{"formula": "Ce2AlSi3", "sg": "Imm2", "xc": "GGA-PBE", "ΔEf [eV per atom]": -0.62}
{"formula": "Ti2TcGa", "sg": "P4/mmm", "xc": "r²SCAN", "ΔEf [eV per atom]": -0.62}
{"formula": "SbTeI (antimony telluride iodide)", "sg": "Pnma", "expt.": "SbTeI (C2/m): formation enthalpy -55.9 kJ/mol (at 298 K, by electromotive force measurements)", "xc": "r²SCAN", "ΔEf [eV per atom]": -0.27}
{"formula": "MgBe13", "sg": "Fm-3c", "xc": "r2SCAN+rVV10", "ΔEf [eV per atom]": 0.00}
{"formula": "AgYTe2", "sg": "R3m", "xc": "r2SCAN+D3", "ΔEf [eV per atom]": -1.07}
{"formula": "Rb2MnPdF6", "sg": "Fm-3m", "xc": "r2SCAN+U", "ΔEf [eV per atom]": -2.57}
{"formula": "Pa2Mo2O11", "sg": "R-3m", "xc": "r²SCAN", "ΔEf [eV per atom]": -2.88}
{"formula": "Y3Bi5Se12", "sg": "R3m", "xc": "r2SCAN+rVV10", "ΔEf [eV per atom]": -1.07}
{"formula": "Pb3TaSe2", "sg": "P-6m2", "case": "spin-unpolarized", "xc": "r²SCAN", "ΔEf [eV per atom]": -0.48}
{"formula": "Cs2LiCrF6", "sg": "P-3m1", "xc": "r2SCAN+U", "ΔEf [eV per atom]": -3.15}
{"formula": "Ti2Ge3O10", "sg": "P-42_1m", "xc": "r²SCAN", "ΔEf [eV per atom]": -2.39}
{"formula": "Ti3SnB4", "sg": "Pmmm", "xc": "r²SCAN", "ΔEf [eV per atom]": -0.74}